DFT results

| formula | symmetry | system | method | remark | result | expt. |
|---|---|---|---|---|---|---|
| PtNi3GeSi3 | Pm, No. 6 | -1.2% biaxial strain in the (001) plane | MACE-MPA-0 (machine-learned potential) | - | volume 13.2 Å³ per atom | - |
| CoPd3GeSi3 | Pm, No. 6 | +2% biaxial strain in the (001) plane, other dimensions held | DFT (PBE) | - | density of states within about 0.2 eV of the Fermi level 0.319 states/eV per atom; energy relative to the unstrained cell 11.54 meV/atom; mean in-plane stress, positive in tension 5.945 GPa | - |
| ordered SnTe0.75Se0.25 | - | two-dimensional crystal | HSEsol | - | electron affinity 3.44 eV | - |
| InAl2PAs2 | Imm2, No. 44 | - | GFN1-xTB (tight binding) | - | volume 22.8 Å³ per atom | - |
| CdZn2S2Se | I-4m2, No. 119 | -1% uniaxial strain along [100] | Stillinger-Weber (force field) | - | energy relative to the unstrained cell 0.672 meV/atom; uniaxial stress, positive in tension -0.966 GPa | - |
| KNaAl2Te4 | I422 | +3% uniaxial strain along [001] | PET-OMAD-S (machine-learned potential) | - | volume 30.2 Å³ per atom | - |
| ordered Ge0.125Si0.875 | P3m1, No. 156 | - | PET-MAD-S 1.6 (machine-learned potential) | without LO-TO splitting | top optical phonon 500 cm⁻¹ | - |
| ordered HgS0.5Se0.5 | P-4m2, No. 115 | - | DFT (PBEsol) | - | elastic constant C44 20.91 GPa; Poisson's ratio (Hill average) 0.381; longitudinal speed of sound in a polycrystal 3.093 km/s; transverse speed of sound in a polycrystal 1.355 km/s; elastic Debye temperature 151.3 K | - |
| orthorhombic NiGe | Pnma | +3% biaxial strain in the (001) plane | PET-MAD-S 1.6 (machine-learned potential) | - | volume 13.6 Å³ per atom | unstrained NiGe (Pnma): volume = 13.40 Å³/atom (diffraction) |
| CoSi | Fm-3m | - | DFT (PBE) | - | density of states within about 0.2 eV of the Fermi level 0.757 states/eV per atom; mean Fermi velocity 4.268 10⁵ m/s; energy relative to the P213 structure 702.1 meV/atom | - |
| NaLiI6O16 | P-4 | -0.8% biaxial strain in the (100) plane | DFT (PBE) | doubtful: the cells may differ in a second way, such as a distortion that only some of them made, so their differences needn't come from the stated change | mean electron mass 1.32 electron masses | - |
| Cd3SSe2 | R3, No. 146 | +1% biaxial strain in the (0001) plane | Stillinger-Weber (force field) | - | energy relative to the unstrained cell 2.030 meV/atom; mean in-plane stress, positive in tension 1.190 GPa | - |
| alpha-silicon nitride | - | -1.6% biaxial strain in the (0001) plane | DFT (PBEsol) | - | computed band gap 4.85 eV | unstrained Si3N4 (P31c): optical gap = 5.6 eV (powder, diffuse reflectance edge) |
| Hf3SiO8 | P2/m, No. 10 | at 3 GPa | LAK | - | computed band gap 3.80 eV | - |
| CuO (copper(II) oxide) | Cmce, No. 64 | -1.2% biaxial strain in the (001) plane | rev-vdW-DF2 | - | volume 10.2 Å³ per atom | unstrained CuO (C2/c): volume = 10.11 Å³/atom (diffraction) |
| ordered Mg0.25Zn0.75O | R3m, No. 160 | -3% uniaxial strain along [1-100], other dimensions held | rigid-ion Morse (force field) | - | energy relative to the unstrained cell 7.207 meV/atom; uniaxial stress, positive in tension -6.599 GPa | - |
| ZrCl4 (zirconium(IV) chloride) | P2/c, No. 13 | +3.6% shear strain between [001] and [010] | PBE+D3(BJ) | - | energy relative to the unstrained cell 1.129 meV/atom; shear stress 0.381 GPa | - |
| WTeMo2O12 | Cm, No. 8 | -1.5% biaxial strain in the (001) plane | optB88-vdW | - | computed band gap 0.40 eV | - |
| Al2Ru | Fm-3m | - | PET-OMat-S (machine-learned potential) | - | lowest optical phonon at the zone centre (negative if imaginary) 252.7 cm⁻¹ | - |
| TaReS2Se2 | P-6m2, No. 187 | - | revTPSS | - | density of states within about 0.2 eV of the Fermi level 0.721 states/eV per atom | - |
| wurtzite silicon carbide | - | started as wurtzite | hybrid DFT (HSE06) | - | computed smallest direct gap 5.074 eV | SiC (cubic, F-43m): smallest direct gap = 6.0 eV (300 K) |
| rutile magnesium fluoride | - | - | DFT (PBEsol) | without LO-TO splitting | top optical phonon 507 cm⁻¹ | highest zone-centre phonon = 511.2 cm⁻¹ (rutile, single crystal, 300 K, Raman spectroscopy) |
| Pb3Ge5 | Cm, No. 8 | - | LAK | - | energy of formation 0.27 eV per atom | - |
| WMo5N6 | C2/m, No. 12 | +4.5% shear strain between [100] and [010] | DFT (PBE) | - | density of states within about 0.4 eV of the Fermi level 0.489 states/eV per atom; energy relative to the unstrained cell 16.25 meV/atom; shear stress 11.49 GPa | - |
| ordered GeS0.25Se0.75 | Pmmm, No. 47 | - | PET-OMAD-S (machine-learned potential) | - | bulk modulus 63 GPa | - |
| BaCoCrF7 | C2/c, No. 15 | - | PBE+U | - | largest spin moment on one atom 2.900 μB | - |
| Cu2NiAl | F-43m, No. 216 | at 10 GPa | DFT (PBEsol) | - | density of states within about 0.2 eV of the Fermi level 0.377 states/eV per atom; mean Fermi velocity 8.454 10⁵ m/s | - |
| Pt4Zn3Si3 | P2/m, No. 10 | - | PET-OMAD-S (machine-learned potential) | - | volume 15.4 Å³ per atom | - |
| Zn2GaAl3O8 | Cm | - | DFT (LDA) | - | mean electron mass 0.30 electron masses | - |
| CsAuCuI3 | Ama2, No. 40 | - | WC | - | computed smallest direct gap 1.006 eV | - |
| YSc3AlInP6 | Pmm2, No. 25 | - | DFT (PBEsol) | - | density 4.005 g/cm³; mean distance to the nearest neighbour 2.631 Å; lattice constant a 3.774 Å; lattice constant b 5.377 Å; lattice constant c 11.27 Å; mean distance from the P site to its 6 nearest neighbours 2.672 Å | - |
| Cd2TeSe | P-4m2 | -2.4% biaxial strain in the (110) plane | Stillinger-Weber (force field) | - | volume 29.9 Å³ per atom | - |